Computed values

According to r2SCAN, gallium(III) phosphide (GaP) has a volume of 20.2 Å³ per atom. In the lab, it shows a volume of 20.24 Å³/atom (diffraction).

At the r2SCAN+SOC level, HfNbN2 (space group P-3m1) (2 + 2 superlattice) (remark: doubtful: it includes the strain energy of another functional's geometry) shows a formation energy of -1.63 eV per atom.

At the PBEsol level, TiBaP2S8 (space group No. 147) (ε_biax = +1.5% in the (0001) plane) shows a volume of 21.5 Å³ per atom.

According to PET-OMat-S (machine-learned potential), LiBeP (space group P63/mmc) has a bulk modulus of 51 GPa.

At the EAM (force field) level, TaAu intermetallic (space group No. 129) (-2.4% axial strain in the [100] direction) (remark: without LO-TO splitting) shows a highest zone-center phonon of 133 cm⁻¹.

At the PET-OMat-S (machine-learned potential) level, Li2BeSiTe4 (space group No. 82) shows a formation energy of -0.52 eV per atom.

According to r2SCAN, Cd3MgSeTe3 (space group No. 25) (-2% axial strain in the [010] direction) (remark: without LO-TO splitting) has a highest zone-center phonon of 273 cm⁻¹.

According to TM, Al2AgCuSe2Te2 (space group No. 1) has a volume of 25.3 Å³ per atom.